With DFT (PBEsol), we obtain for ZrCo3B2 (space group P6/mmm) a volume per atom of 10.0 Å³/atom. Experimentally, ZrCo3B2 (P6/mmm) has a volume of 10.39 Å³/atom (diffraction).
With DFT (r2SCAN), we obtain for GeF3 (space group R-3) a volume per atom of 13.6 Å³/atom.
With DFT (r2SCAN), we obtain for BaH2TeO2F4 (space group Pmn2_1) a volume per atom of 13.7 Å³/atom.
With DFT (r2SCAN), we obtain for Ba2Rh3Pt (space group R-3m) a volume per atom of 20.4 Å³/atom.
Calculations on Cs3AuTe2 (space group R-3c) with r²SCAN+rVV10 yield a volume per atom of 50.7 Å³/atom.
With DFT (r2SCAN), we obtain for WAl3 (space group I4/mmm) a volume per atom of 14.9 Å³/atom.
Calculations on Pd3CuAl6 (space group P-3m1) with DFT (r2SCAN) yield a volume per atom of 15.7 Å³/atom.
With r²SCAN+rVV10, we obtain for NbAuAl (space group P6_3/mmc) a volume per atom of 16.6 Å³/atom.
With DFT (r2SCAN), we obtain for TiOF2 (space group P3121) a volume per atom of 13.8 Å³/atom.
With DFT (r2SCAN), we obtain for Mg2NiH4 (space group P4_12_12) a volume per atom of 10.4 Å³/atom. Measurements on Mg2NiH4 (C2/m) find a volume of 9.81 Å³/atom (diffraction).
With r²SCAN+D4, we obtain for WSe4 (space group Cm) a volume per atom of 24.3 Å³/atom.
With r²SCAN+rVV10, we obtain for NaYOsH6 (space group F-43m) a volume per atom of 9.5 Å³/atom.
With DFT (PBE), we obtain for BaAcIn6 (space group Fm-3m) a volume per atom of 30.8 Å³/atom.
Calculations on SrHgSn (space group P6_3mc) with DFT (r2SCAN) yield a volume per atom of 29.3 Å³/atom.
With DFT (PBE), we obtain for TaSb2 (space group C2/m) a volume per atom of 23.0 Å³/atom.
With DFT (PBE), we obtain for NaCuAs (space group P4/nmm) a volume per atom of 19.1 Å³/atom.